Calculated properties

formula	symmetry	case	functional	calculated smallest valence-to-conduction band gap at the same k-point [eV]	measured
zinc-blende CdS	F-43m	-	DFT-r2SCAN	1.532	band gap = 2.5 eV (cubic, 298 K)
TaNbS5	Pmm2	-	rSCAN	1.159	-
WO3	Pm-3m	+1.6% biaxial strain in the (111) plane, other dimensions held	HSE06@PBE	3.090	unstrained WO3 (P21/c): smallest direct gap = 3.5 eV (direct optical gap, photoelectrochemical)
MgZnGa4O8	F-43m	-	HSE06@PBE	4.746	MgZnGa4O8 (alloy, Fd-3m): band gap = 4.75 eV (optical absorption)